AgGaPoSe (space group No. 24) by r2SCAN+rVV10 => formation energy -0.28 eV per atom
YSc2Ru3 (space group No. 123) by r²SCAN => formation energy -0.45 eV per atom
HoErO2S (space group P3m1) by r²SCAN => formation energy -3.58 eV per atom
K2RaIrO4 (space group I-4m2) by r²SCAN => formation energy -1.72 eV per atom
TiCo5Al4 (space group No. 123) by r²SCAN => formation energy -0.51 eV per atom
MgZr3Pd12 (space group P4/mmm) by r²SCAN => formation energy -0.78 eV per atom
Sc3InC2 (space group No. 194) by r²SCAN => formation energy -0.60 eV per atom
Sc2Pt2In (space group No. 127) by r²SCAN => formation energy -1.14 eV per atom
CsGdCr2O8 (space group No. 164) by r²SCAN => formation energy -2.39 eV per atom
Rh4Zn3Ge (space group No. 123) by r²SCAN => formation energy -0.55 eV per atom
Sr2PtZn3Ge4 (space group No. 115) by r²SCAN => formation energy -0.49 eV per atom
body-centered tetragonal indium by r²SCAN => formation energy 0.00 eV per atom
orthorhombic barium plutonate by r2SCAN+U => formation energy -3.38 eV per atom; vs experimental value: formation enthalpy -1661 kJ/mol (a second-law value, by Knudsen-cell mass spectrometry)
NaGaSn2Cl6 (space group No. 146) by r2SCAN+rVV10 => formation energy -1.27 eV per atom
lanthanum aluminate (space group No. 2) by r²SCAN => formation energy -3.52 eV per atom; vs experimental value: La2Al2O6 (R-3c): formation enthalpy -3588 kJ/mol (298 K)
HgSbF6 (space group No. 132) by r²SCAN => formation energy -2.13 eV per atom
LaNiSiH (space group No. 129) by r²SCAN => formation energy -0.78 eV per atom
Cd2FeNpO6 (space group No. 2) by r2SCAN+U => formation energy -2.00 eV per atom
Ni2HfGe (space group No. 194) by r²SCAN => formation energy -0.62 eV per atom
SrLaGe (space group No. 62) by r²SCAN => formation energy -0.64 eV per atom
NiZnGa4 (space group No. 140) by r²SCAN => formation energy -0.15 eV per atom
Tl2F5 (space group No. 15) by r²SCAN => formation energy -1.96 eV per atom
KNa2CrH6 (space group No. 14) by r²SCAN => formation energy -0.25 eV per atom
Na3Mn2TaSe6 (space group No. 12) by r²SCAN => formation energy -1.09 eV per atom